Calculated properties

Crystal & Symmetry & System & Method & Remark & Result & lab value \\
\hline
BaIrNiZn & R3m & (11-20) surface, 8.5 Å film & PBEsol & - & surface energy σ 1.27 J/m² & - \\
L11 AuCu & - & Pt on the Au site (PtAu), 1/16 substitution & optPBE-vdW & doubtful: it includes the strain energy of another functional's geometry & substitution energy -0.31 eV & - \\
titanium monosulphide(100) & I4$_1$md, no. 109 & 11.2 Å thick film & HSE06 & doubtful: it includes the strain energy of another functional's geometry & surface energy σ 2.02 J/m² & - \\
In$_2$Ga$_5$Sb$_7$ & P1, no. 1 & - & HSE06 & - & computed maximum gap around the Fermi energy 0.635 eV; computed E$_{LUMO}$ − E$_{HOMO}$ 0.635 eV & - \\
GaAl$_4$As$_2$Sb$_3$ & I$\bar{4}$m2, no. 119 & - & HSE06 & - & computed maximum gap around the Fermi energy 1.596 eV; computed E$_{LUMO}$ − E$_{HOMO}$ 1.596 eV & - \\
NiAuZn$_3$(010) & P2$_1$/m, no. 11 & 7.3 Å thick film & r2SCAN & - & electronic DOS in a window of about ±0.2 eV centered on the Fermi energy 0.371 states/eV per atom & - \\
Ca2Al2O5 & Ima2 & Be substituting for Al (4-fold site), 1 in 8 & DD-r2SCANH & doubtful & net magnetic moment of the simulation cell (spin only) 0.500 μ_B; maximum local spin moment 0.165 μ_B & - \\
RuAl$_2$ & Fddd, no. 70 & Sb on the Al site (SbAl), 1/16 substitution & HSE06 & doubtful: the moment doesn't fit the electron count, so bands are partly filled on this k-mesh & computed maximum gap around the Fermi energy 0.264 eV; computed E$_{LUMO}$ − E$_{HOMO}$ 0.000 eV; net magnetic moment of the simulation cell (spin only) 1.251 μ_B; maximum local spin moment 0.279 μ_B & undoped RuAl2 (Fddd): band gap = 0.3 eV (polycrystal, 95% dense, Arrhenius fit of resistivity above 500 K) \\